Simulation summary

Q: What does GGA-PBEsol give for C4Nb3W (space group Pmmn)?
A: The volume is 10.8 Å^3/atom.

Task: estimate the r2SCAN+U result for MgCoPdO3 (space group P2/m) (no spin).
Answer: volume 10.0 Å^3/atom

Q: What does r2SCAN+rVV10 give for NbVS3 (space group P21/m)?
A: The volume is 17.5 Å^3/atom.

Task: estimate the r2SCAN+rVV10 result for RuP3 (space group C2/c).
Answer: volume 15.2 Å^3/atom

Q: What does r²SCAN give for B2 GaIr?
A: The volume is 13.9 Å^3/atom.
As measured, GaIr (Pm-3m) has a volume of 13.55 Å³/atom (diffraction).

Task: estimate the r2SCAN+rVV10 result for BiPTa7 (space group Pmmn).
Answer: volume 18.9 Å^3/atom

Task: estimate the r2SCAN+U result for CrMnO3 (space group Cc).
Answer: volume 10.0 Å^3/atom

Task: estimate the r²SCAN result for Ba2MgMn2Zn5Ge2As2 (space group I4/mmm).
Answer: volume 20.9 Å^3/atom

Task: estimate the r2SCAN+rVV10 result for Bi2MnS6Sn (space group C2/m).
Answer: volume 22.0 Å^3/atom

Task: estimate the r²SCAN result for Ag2AlInO4 (space group C2/m).
Answer: volume 12.8 Å^3/atom

Task: estimate the r2SCAN+U+rVV10 result for Br2MoO (space group P4_2/mcm).
Answer: volume 23.1 Å^3/atom

Task: estimate the r²SCAN result for Ba7KNi8O24 (space group P-6m2).
Answer: volume 13.2 Å^3/atom

Task: estimate the r2SCAN+rVV10 result for Sc3Zr4S7 (space group P-6).
Answer: volume 17.8 Å^3/atom

Task: estimate the GGA-PBEsol result for Ca2FNb2O6 (space group Fd-3m).
Answer: volume 12.4 Å^3/atom
Experimentally, Ca2FNb2O6 (Fd-3m) has a volume of 12.95 Å³/atom (diffraction).

Q: What does r²SCAN give for CrCs8FN9O5 (space group C2)?
A: The volume is 25.2 Å^3/atom.

Task: estimate the r²SCAN result for Ca3RuInP4 (space group P4/nmm).
Answer: volume 22.5 Å^3/atom

Q: What does r2SCAN+U give for FeNa4O12OsW2 (space group P-1)?
A: The volume is 11.1 Å^3/atom.

Q: What does r²SCAN give for InPd3Si4 (space group P2_1/m)?
A: The volume is 17.9 Å^3/atom.

Task: estimate the vdW-DF3-opt2 result for YBiOS2 (space group P4/nmm).
Answer: volume 21.3 Å^3/atom

Q: What does r²SCAN give for Ba3N2 (space group R-3c)?
A: The volume is 26.5 Å^3/atom.

Q: What does r²SCAN give for KMoO2 (space group P-1)?
A: The volume is 13.0 Å^3/atom.

Q: What does r²SCAN give for CoSiTi2VZn (space group P-4m2)?
A: The volume is 13.7 Å^3/atom.

Task: estimate the r²SCAN result for CuMn3Po4 (space group P4/nmm).
Answer: volume 30.8 Å^3/atom

Q: What does r²SCAN give for Cu2K2Te4Ti (space group P4_2/mcm)?
A: The volume is 29.7 Å^3/atom.